Computed values

orthorhombic TaRu3Al2 in Cmmm by r2SCAN+SOC -> calculated energy gap 0.00 eV
tetragonal ordered Sn0.75Ge0.25O2 in P-4m2, -2% biaxial strain in the (110) plane by PBEsol -> calculated energy gap 1.10 eV
hexagonal CsBeAs in P-6m2 by MACE-MPA-0 (machine-learned potential) -> G_H 29.60 GPa, VRH Young's modulus 71.54 GPa, c11 101.3 GPa, c12 26.31 GPa, c13 12.61 GPa, c33 71.01 GPa
tetragonal NiCu2 in I4/mmm, -1.6% uniaxial strain along [110] by MEAM (force field) -> energy difference ΔE with respect to the unstrained lattice 0.874 meV atom⁻¹, applied uniaxial stress (σ > 0 for tension) -1.495 GPa
trigonal HfTi2Au9 in P-3m1 by MACE-MPA-0 (machine-learned potential) -> polycrystalline shear wave velocity 1.200 km s⁻¹, θ_D from the mean sound velocity 154.6 K
trigonal Cd2ZnSeTe2 in P3m1 by PET-OMAD-S (machine-learned potential) -> compression modulus 45 GPa
vacancy-ordered double perovskite cesium platinum iodide by HSE06 -> lattice parameter a 11.70 Å, mass density 5.072 g/cm3, mean nearest-neighbour distance 3.003 Å [measured: a = 11.158 Å (diffraction)]
rhombohedral Ga3B2NAs4 in R3m, on the lattice of Ga3B2NP4 by optB86b-vdW -> density of states N(E) averaged over approximately E_F ± 0.2 eV 0.085 states/eV per atom
monoclinic ordered Al0.75In0.25As0.25Sb0.75 in Cm by PET-OMat-S (machine-learned potential) -> cell volume per atom 29.8 Å³/atom
tetragonal Al4PNSb2 in P-4m2 by PET-OMat-S (machine-learned potential) -> minimum optical phonon frequency ω_min at the Γ point (imaginary modes negative) 62.70 cm⁻¹
tetragonal Hf2ZnGa in P4/mmm by HSE06 -> density of states N(E) averaged over approximately E_F ± 0.2 eV 0.659 states/eV per atom, mean magnitude of the group velocity on the Fermi surface 3.724 10⁵ m/s
cubic Ti3GaC in Pm-3m by rVV10 -> density of states N(E) averaged over approximately E_F ± 0.4 eV 0.714 states/eV per atom
Fr2NaGaCl5F in I4mm, +3.6% shear strain between [110] and [001] by HSE06+BSE -> ground-state direct-exciton binding energy 0.921 eV, first bright exciton energy E_X 3.522 eV, BSE refractive index at 589 nm 1.872
trigonal SrSc2TiO6 in P-3m1 by LDA -> minimum optical phonon frequency ω_min at the Γ point (imaginary modes negative) -200.6 cm⁻¹
Ti2S in P-3m1 by PBEsol (remark: doubtful) -> mean magnitude of the group velocity on the Fermi surface 2.188 10⁵ m/s, isotropically averaged Drude plasma energy 2.139 eV, ω_p (basal plane) 2.089 eV, direction-averaged ρλ 29.11 10⁻¹⁶ Ω m², resistivity–mean free path product in the basal plane 30.19 10⁻¹⁶ Ω m²
trigonal arsenic triselenide in P-3m1 by rev-vdW-DF2 -> minimum optical phonon frequency ω_min at the Γ point (imaginary modes negative) 65.75 cm⁻¹
NbPt in P4/mmm by PBEsol -> formation energy per atom -0.68 eV per atom
Zn2NiSi in P63/mmc by LDA -> density of states N(E) averaged over approximately E_F ± 0.2 eV 0.277 states/eV per atom
tetragonal YV2Ga2 in I4/mmm, at 20 GPa by HSE06 -> cell volume per atom 15.3 Å³/atom
tetragonal AgSc3As2Se2 in P-4m2 by r2SCAN -> formation energy per atom -1.13 eV per atom
orthorhombic Al3As2P in Imm2 by MACE-MPA-0+D3(BJ) (machine-learned potential) -> minimum optical phonon frequency ω_min at the Γ point (imaginary modes negative) 99.76 cm⁻¹
tetragonal KAgGa2S4 in I-42m by PBEsol (remark: doubtful) -> average high-frequency dielectric constant 5.989, direction-averaged n(0) 2.447
tetragonal LuSc3Zn2In2 in I4mm by PET-OMAD-S (machine-learned potential) -> cell volume per atom 20.4 Å³/atom
Sn3Si5 in R3m, at 8 GPa by PBEsol -> cell volume per atom 22.8 Å³/atom
tetragonal CaPbTe2 in P4/mmm by HSE06 -> calculated energy gap 1.42 eV
Sr4BeCdP2As2 in Pm by MACE-MPA-0 (machine-learned potential) -> G_H 17.17 GPa, VRH Young's modulus 43.98 GPa, Hill-averaged Poisson ratio 0.280, polycrystalline longitudinal elastic wave velocity v_l 3.762 km s⁻¹, polycrystalline shear wave velocity 2.078 km s⁻¹, θ_D from the mean sound velocity 225.6 K
cubic MnRh2Ga in Fm-3m by r2SCAN -> density of states N(E) averaged over approximately E_F ± 0.2 eV 0.590 states/eV per atom, mean magnitude of the group velocity on the Fermi surface 3.177 10⁵ m/s, spin polarisation near the Fermi level 62.44 %, highest spin magnetic moment among all atomic sites 3.849 μ_B
orthorhombic ordered Cs0.4K0.6Cl0.2I0.8 in Immm by r2SCAN -> formation energy per atom -1.90 eV per atom
monoclinic SrAsPN4 in Cc by EV93 -> directionally averaged hole effective mass (harmonic mean) 2.394 mₑ
cubic Cs2CuPbF6 in Fm-3m, on the lattice of Cs2AgPbF6 by LDA+U -> calculated energy gap 0.00 eV
YBr2Cl in P1, on the lattice of ScBr2Cl by HSE06+D3(BJ) -> calculated smallest valence-to-conduction band gap at the same k-point 4.818 eV
Al2SiS in I-42d by PBE0 -> calculated energy gap 2.40 eV